Computed values

When PtCoNi2B4 (Pm) is calculated with DFT-PBEsol, the D(E) averaged from about 0.4 eV below to about 0.4 eV above E_F is 0.461 states/eV per atom.
When Ag₆Al (C2/m, no. 12) is calculated with r2SCAN+SOC, the D(E) averaged from about 0.4 eV below to about 0.4 eV above E_F is 0.260 states/eV per atom.
When a Ge dopant on a Si site (Ge_Si) (site 3 of 4) in SiO₂ (P2₁/c, no. 14) (1 in 16) is calculated with r2SCAN+D3(BJ) (remark: doubtful: it includes the strain energy of another functional's geometry), the substitution energy is 3.94 eV.
We ran MACE-MPA-0 (machine-learned potential) on the (112̄0) face of Fe₅Pt (R3̄m, no. 166) (7.7 Å film) (remark: not the ground state) and found that its surface energy per unit area is 0.60 J/m^2.
When MoBrCl3 (C2/m) is calculated with PBEsol+DMFT, the largest lasting magnetic moment of any d shell in the paramagnetic regime is 0.636 μB, the maximum equal-time d-shell moment is 1.786 μB and the quasiparticle mass enhancement factor m*/m_b is 1.451.
When PtZn₅Co₃ (Imm2, no. 44) is calculated with PBEsol+DMFT, the theoretical band gap E_g is 0.00 eV.
When RhAu3Cu4 (C2/m) is calculated with DFT-PBEsol (remark: doubtful: it relaxed to a cell whose proportions differ from the given one's by over 8%), the D(E) averaged from about 0.2 eV below to about 0.2 eV above E_F is 0.327 states/eV per atom, the isotropic shear modulus μ (Hill approximation) is 52.69 GPa, the Young's modulus E in the Hill approximation is 144.3 GPa, the C11 is 256.8 GPa, the C12 is 131.6 GPa and the C13 is 172.5 GPa.
We ran HSE12s on the (112̄0) face of BaYPt₂P₂ (P3̄m1, no. 164) (8.2 Å film) (remark: doubtful: it includes the strain energy of another functional's geometry) and found that its surface energy per unit area is 1.15 J/m^2.
When a neutral vacant Ni site (Va_Ni) (site 5 of 5) in CrNi₁₄Cu (P4/mmm, no. 123) (32-atom cell, from the pure elements) is calculated with DFT-PBEsol, the defect formation energy is 1.80 eV.
We ran DFT (LDA) on a sheet of CuF3 (C2/m) (1 layer) and found that its total magnetic moment per atom is 0.00 μB per atom.
We ran DFT-PBEsol on the (010) surface of Au3Ge2 (P-1) (15.8 Å film) and found that its mean nearest-neighbor separation is 2.581 Å, its geometric slab thickness excluding atomic radii is 14.30 Å and its minimum nearest-neighbour distance is 2.520 Å.
We ran DFT-PBEsol on ordered PbTe₀.₂Se₀.₈ (P1̄, no. 2) (remark: doubtful: the gap is so narrow that the bands may be inverted) and found that its direction-averaged hole mass m_h (harmonic mean) is 0.101 m_0.
When the (010) face of InGa₂P₂Sb (Imm2, no. 44) (8.2 Å film) is calculated with HSEsol, the ionization potential is 4.75 eV.
When neutral antisite In on the As sublattice (In_As) in InGa₂N₂As (P3m1, no. 156) (24-atom cell) is calculated with DFT-PBEsol, the D(E) averaged from about 0.4 eV below to about 0.4 eV above E_F is 0.093 states/eV per atom.
When the (100) face of ZrRhAg₂ (I4/mmm, no. 139) (7.6 Å film) is calculated with DFT (r2SCAN), the WF is 4.20 eV.
We ran hybrid DFT (HSE06) on neutral O in an interstitial position (Oᵢ) in SrAg₅ (F4̄3m, no. 216) (24-atom cell) and found that its D(E) averaged from about 0.4 eV below to about 0.4 eV above E_F is 0.272 states/eV per atom.
Experimentally, Ga2Te5 (I4/m) has a smallest direct gap of 1.36 eV (film, optical absorption corrected for scattering). We ran TASK on a Be dopant on a Te site (Be_Te) (4-fold site) in Ga₂Te₅ (I4/m, no. 87) (1 in 20) and found that its theoretical max. energy gap near E_F is 1.593 eV and its theoretical highest occupied to lowest unoccupied eigenvalue gap is 1.593 eV.
When Hf₃TaS₂Te₆ (P2/m, no. 10) is calculated with r2SCAN+D3(BJ), the ΔE_f is -1.02 eV/atom.
When the (001) face of Sc₂Ge (P4/nmm, no. 129) (7.4 Å film) is calculated with hybrid DFT (HSE06), the theoretical band gap E_g is 0.00 eV.
When a thin (110)-oriented layer of IrCu (about 8 Å thick ({110} on the underlying tetragonal axes), with Ru for the outermost Cu) is calculated with hybrid DFT (HSE06), the WF is 5.64 eV.
We ran DFT-PBEsol on GaSn₂Bi (I4̄2d, no. 122) and found that its bulk modulus B_0 is 41 GPa.
When a neutral vacant Co site (Va_Co) in Fe₆CoSi (P4/mmm, no. 123) (32-atom cell) is calculated with DFT-PBEsol, the D(E) averaged from about 0.4 eV below to about 0.4 eV above E_F is 0.910 states/eV per atom, the degree of spin polarisation around E_F is -11.39 %, the total spin magnetic moment of the cell is 55.51 μB and the maximum local spin moment is 2.347 μB.
We ran DFT-PBEsol on the (100) face of La₂Sc₂Bi₂P (I4/mmm, no. 139) (4.8 Å film) and found that its D(E) averaged from about 0.2 eV below to about 0.2 eV above E_F is 1.243 states/eV per atom.
When the (100) face of Cd₂SnSiP₄ (I4̄, no. 82) (14.4 Å film) is calculated with MS1, the theoretical band gap E_g is 1.29 eV.